Calculations on ThTa2O7 in C2/m with G0W0 from r2SCAN yield a calculated difference between the direct and fundamental G0W0 band gaps without excitonic effects of 0.00 eV.
Calculations on tetragonal HfZr3O8 in I-42m, No. 121 with HSE06 (remark: without LO-TO splitting) yield a highest phonon wavenumber at q = 0 (without LO–TO splitting) of 716 1/cm.
With r2SCAN, we obtain for tetragonal IrBe4Cd3Sn8P16 in I-4, No. 82 a density of 4.71 g/cm^3, an energy relative to the most stable decomposition products of 114 meV per atom and a cohesive energy E_c of 3.49 eV/atom.
With r2SCAN, we obtain for ullmannite-type PdSbSe(100) a r2SCAN-calculated hydrogen adsorption energy ΔE_H of 0.11 eV, an OOH adsorption energy (r2SCAN) of 3.773 eV and an atomic hydrogen adsorption energy minus OOH adsorption energy from the r²SCAN meta-GGA of -3.67 eV.
With r2SCAN+rVV10, we obtain for CuMg8Cd16Zn7Se32 in C2 (remark: the magnetic order is undecided) a net magnetization of 0.02 Bohr magnetons per atom.
Calculations on melilite-type Ca2BeSi2O7 with r2SCAN yield an E_f(V_O) at the surface of 5.34 eV.
Calculations on the (110) surface of CuTaO3 in C2/m with HSE06, as a correction to r2SCAN+rVV10 yield an ionization potential from the HSE06 hybrid functional of 6.81 eV and an E_vac − E_C (HSE06) of 3.89 eV.
With HSE06, as a correction to r2SCAN+rVV10, we obtain for orthorhombic MoAs2O6(100) in Fmm2, No. 42 an ionization potential from the HSE06 hybrid functional of 7.72 eV and a HSE06 electron affinity of the most stable surface of 4.73 eV.
Calculations on ZnGa2GeN4 in Pmn21 (against: GaN) with DD-RSH-CAM yield a calculated DD-RSH-CAM band gap of 3.75 eV. When ZnGa2GeN4 (alloy, P63mc) is measured, the band gap is 3.02 eV.
With r2SCAN, we obtain for rhombohedral Y4TeS2 in R-3m, No. 166 (remark: the magnetic order is undecided) a site magnetic moment (max.) of 0.04 Bohr magnetons, a volume magnetization μ_0M of 0.02 T, a modulus of the electron spin polarization P(E_F) of 49 % and a magnetic energy difference ΔE = E_other − E_FM (lowest-energy other order) of 3 meV per magnetic atom.
With r2SCAN, we obtain for orthorhombic Sr3Ag2In3(010) in Cmcm, No. 63 an E_surf of 0.49 J m⁻².
With r2SCAN+rVV10, we obtain for rhombohedral Ba3Mn2O8 in R-3m, No. 166 a modulus of rigidity (G) of 38 GPa and an E-modulus of 100 GPa.
With r2SCAN, we obtain for orthorhombic Ag2S in Cmcm, No. 63 a density of 6.73 g/cm^3, an energy relative to the most stable decomposition products of -46 meV per atom and a cohesive energy E_c of 3.01 eV/atom. In experiments on Ag2S (P21/c), the density is 7.32 g/cm³ (293 K) and the cohesive energy is 3.03 eV per atom (heats of formation).
Calculations on Cl(i) in cubic In3AlAs4 in P-43m, No. 215 with the study of a defect (r2SCAN+rVV10, against HSE06's band edges) yield a defect formation energy at mid-gap under the most favorable growth conditions of 2.69 eV and an interstitial formation energy at mid-gap (elemental reference) of 0.62 eV.
Calculations on Ca5(AsO4)3(OH) in P63 with r2SCAN yield a density of 3.67 g/cm^3, an energy relative to the most stable decomposition products of -32 meV per atom and a cohesive energy E_c of 5.12 eV/atom. In the lab, Ca5(AsO4)3(OH) (johnbaumite, P63/m) shows a density of 3.68 g/cm³ (natural mineral, specific gravity).
Calculations on Ca3PtN in Pnma with r2SCAN yield a bulk modulus B of 65 GPa.